crystal; space group; functional; remark; volume [A^3/atom]; experimental value
Ni3Cu; C2/m; MEAM (force field); -; 11.1; -
Ba3Sr5Ca2Zn2 intermetallic; #44; r2SCAN; -; 46.8; -
RhAsSe; #198; r2SCAN; -; 17.7; -
In5P4Sb; #44; PBEsol; -; 27.0; -
zinc niobium fluoride ZnNbF6; #148; r2SCAN; -; 13.4; -
TaNbCr4 intermetallic; #119; PET-OMat-S (machine-learned potential); -; 13.9; -
ZrSc3Ir6In4 intermetallic; #6; r2SCAN; -; 18.6; -
magnesium rhodium cobalt silicide MgRhCoSi; #216; PBEsol; -; 12.2; -
BiSb3V4O16; P2; MACE-MPA-0 (machine-learned potential); -; 13.9; -
In5PAs3Sb; #44; r2SCAN; -; 29.2; -
zinc vanadium oxide Zn2VO4; #227; r2SCAN; -; 10.6; -
Ni2In2Bi; P3m1; r2SCAN; -; 19.5; -
Nb5W2 intermetallic; #139; PET-OMat-S (machine-learned potential); -; 17.6; -
Mg2Ge2PAs3; #1; PBEsol; -; 23.9; -
cesium chloride CsCl2; #139; PBEsol; -; 37.6; -
magnesium silver fluoride Mg2AgF5; #63; PET-MAD-S 1.6 (machine-learned potential); -; 12.3; -
hafnium arsenide Hf2As; #129; MS-B86bl; -; 18.9; -
In5Sn2; C2/m; PET-OMAD-S (machine-learned potential); -; 25.9; -
KNaRu2O6; C2/c; r2SCAN; not the ground state; 18.6; -
magnesium molybdenum fluoride MgMoF6; #12; HSE06+D3; -; 12.9; -
Nb3Se2; I4/mmm; rev-vdW-DF2; -; 19.3; -
CaGa2As2O7; R32; MACE-MPA-0 (machine-learned potential); -; 16.0; -
zirconium tantalum germanide Zr2TaGe2; #127; r2SCAN; -; 18.4; -
strontium palladium silicide SrPd4Si4; #87; r2SCAN; -; 17.8; -
ZrPtNi2Pd2 intermetallic; #44; r2SCAN; -; 14.4; -
ScNiZnAl intermetallic; #44; HSE06; -; 14.8; -
KMnSb; P4/nmm; MACE-MPA-0 (machine-learned potential); not the ground state; 30.4; volume = 29.00 Å³/atom (diffraction)
TaNbAu intermetallic; #129; PET-MAD-S 1.6 (machine-learned potential); -; 17.8; -
Mg2Pt5AsP; P4mm; PBEsol; -; 15.9; -
Fe2Ni7 intermetallic; #162; PBEsol; -; 10.6; -
In8P3Sb5; #8; PBEsol; -; 31.0; -
Zr3Ti2Pt; Cmmm; EAM (force field); doubtful: it relaxed to a cell whose proportions differ from the given one's by over 8%; 20.0; -